Formula & Space group & Case & Functional & Calculated band gap [eV] & lab value \\
\hline
hexagonal vanadium-gallium & No. 194 & - & HSE06 & 0.00 & V3Ga (Pm-3n): band gap = 0 eV (a metal, no gap) \\
monoclinic ordered Ga0.125Al0.875P0.25As0.75 & No. 6 & -1% equibiaxial strain in (100) & PBEsol & 1.21 & - \\
Cr4NiGaC2 & P-6m2 & +1.5% uniaxial strain along [11-20] & MN12-L & 0.00 & - \\
trigonal SrTiV2O8 & No. 164 & initial space group P-3m1 & RS-DDH & 4.26 & - \\